Compound & Space group & System & Functional & Remark & Result & measured \\
\hline
Sn₂HfSiO₈ & Cmmm, no. 65 & (001)-plane biaxial strain: +3% & revPBE & - & m_e* 0.29 m₀ & - \\
HfVN2 & P4/mmm & -3.6% uniaxial strain along [100], other dimensions held & PBE & not the ground state & magnetic moment per atom 0.32 μB per atom & - \\
RbFe2Se3 & Cmcm & on the lattice of CsFe2Se3 & r2SCAN & - & density of states within about 0.4 eV of the Fermi energy 0.633 states/eV per atom; spin polarization near the Fermi level 9.38 %; largest single-site spin moment (m_max) 3.101 Bohr magnetons & - \\
Ru₂CaP₂ & I4/mmm, no. 139 & at the lattice parameters of CaFe₂P₂ & PBEsol & - & ρλ figure of merit for c-axis transport 8.764 10⁻¹⁶ Ω m² & - \\
Ge₄SSe₃ & Pm, no. 6 & at 2 gigapascals & LDA & doubtful & hole effective mass m_h* harmonically averaged over directions 0.442 m₀ & - \\
TaLi₂SbO₆ & R3, no. 146 & - & PBEsol & - & E_f -2.24 eV/atom & - \\
GeMoSi & P6̄2m, no. 189 & at 3 gigapascals & PBEsol & - & unit-cell edge length a 6.802 Å; c 3.299 Å; D_calc 7.412 g/cm³; average nearest-neighbor distance ⟨d_NN⟩ 2.523 Å; average Ge-site bond length (13 nearest neighbors) 2.852 Å & - \\
TaVO₄ & I4̄m2, no. 119 & (110)-plane biaxial strain: -2% & PBEsol & - & unit-cell edge length a 3.877 Å; c 9.463 Å; D_calc 6.915 g/cm³; average nearest-neighbor distance ⟨d_NN⟩ 1.970 Å; smallest first-neighbour distance of vanadium 1.974 Å; maximum first-shell V–neighbour separation r_max 2.038 Å & - \\
chalcopyrite copper indium selenide & - & under uniaxial strain of -3% in the [001] direction, other dimensions fixed & PBE & - & average nearest-neighbor distance ⟨d_NN⟩ 2.471 Å; smallest first-neighbour distance of selenium 2.417 Å; maximum first-shell Se–neighbour separation r_max 2.635 Å & - \\
InAuCs₂Cl₆ & Pmn2₁, no. 31 & at the lattice parameters of Cs₂AuInBr₆ & HSE06@PBE & - & calculated minimum direct band gap 2.160 eV & - \\
α-quartz germanium oxide & P3₂21, no. 154 & - & PBE & - & atomic volume 14.4 Å3/atom & volume = 13.53 Å³/atom (diffraction) \\
Mg₃Pt₂ & P6₃/mmc, no. 194 & - & PBEsol & - & density of states within about 0.2 eV of the Fermi energy 0.411 states/eV per atom & - \\